Formula, Symmetry, Case, experimental value, Theory, Remark, Result
HfTiO4, C2/m, +2.25% shear strain between [010] and [001], -, PBE, "doubtful: the cells may differ in a second way, such as a distortion that only some of them made, so their differences needn't come from the stated change", ⟨dNN⟩ 1.958 Å; shortest bond length from Ti to its first coordination sphere 1.889 Å; longest Ti bond length in the first coordination shell 2.179 Å
InGe2SbS5, -, sheet, -, PBE, -, calculated direct band gap 0.862 eV
GeBi2Te4, #119, -, -, SevenNet-0 (machine-learned potential), -, lowest zone-center optical phonon frequency (negative if imaginary) -60.55 cm-1
Cr2PtSe2Te4, #156, -, -, optB88-vdW, -, average DOS within approximately ±0.2 eV of the Fermi level 0.416 states/eV per atom; spin polarization near the Fermi level 37.84 %; maximum site-projected spin moment 3.050 μ_B
wurtzite CdS, -, (0001) plane strained biaxially by -1%, unstrained CdS (P63mc): static permittivity = 9.5 (298 K), PBEsol, doubtful, static dielectric constant κ 9.5
MoReS2Te2, #44, (001) plane strained biaxially by +2.4%, -, r2SCAN+rVV10, "doubtful: the average over energy may be far from the value at the Fermi level itself, and can even change the other way", average DOS within approximately ±0.4 eV of the Fermi level 0.412 states/eV per atom
Ta, Im-3m, -, bulk modulus = 200 GPa, PBEsol, -, K0 208 GPa
TaNbC2, #187, (0001) plane strained biaxially by -0.75%, -, WC, -, calculated VBM–CBM gap 0.00 eV
Pt3PdGeSi3, #6, (100) plane strained biaxially by -1.5%, -, TPSS, -, average DOS within approximately ±0.2 eV of the Fermi level 0.246 states/eV per atom
ThPt2Ge2, #129, -, -, optB86b-vdW, doubtful: it includes the strain energy of another functional's geometry, E_f -0.93 eV/atom
Rh2O3, #167, (0001) plane strained biaxially by +1.6%, -, r2SCAN, -, harmonic average of the effective mass of holes over crystal directions 2.212 m₀; E_strain 5.727 meV per atom; avg. in-plane stress (+ = tension) 5.401 GPa
VMn2AlO6, #146, -, -, PBE, not the ground state, density 4.729 g/cm³; ⟨dNN⟩ 1.919 Å; a 5.036 Å; cell length c 13.61 Å; mean Mn-site bond distance (CN = 6) 2.067 Å
Nb2AsP, Pc, -1% uniaxial strain along [100], -, LDA, -, calculated VBM–CBM gap 0.00 eV
Ga3AlAs4, #38, shear strain of +6.75% between the [100] and [010] directions, -, revPBE+D3(BJ), -, E_strain 8.378 meV per atom; τ_shear 1.976 GPa
Ca2H2ClBr, P4mm, "-3% biaxial strain in the (001) plane, other dimensions held", -, PBE+D3(BJ), -, lowest zone-center optical phonon frequency (negative if imaginary) 116.7 cm-1; average ε∞ 4.098
ZrTaCN, #160, -, -, LAK, -, volume per atom 11.9 Å³/atom